| compound | symmetry | system | experimental value | method | remark | result |
|---|---|---|---|---|---|---|
| AgS | C2/c, No. 15 | - | - | PW91 | - | volume per atom 20.6 Å³/atom |
| Ga2AlAs2Sb | Pmn2_1, No. 31 | Ge at the Sb position, 1 in every 4 substituted | - | PBE+D3(BJ) | doubtful: it includes the strain energy of another functional's geometry | substitution energy 0.53 eV |
| IrSbS | Pmn2_1, No. 31 | B at the S position, 1 in every 8 substituted | - | LDA | - | substitution energy 3.43 eV |
| Ba2LaRuO6 | R-3, No. 148 | - | Ba2LaRuO6 (P-1): volume = 15.59 Å³/atom (diffraction) | MACE-MPA-0 (machine-learned potential) | - | volume per atom 16.1 Å³/atom |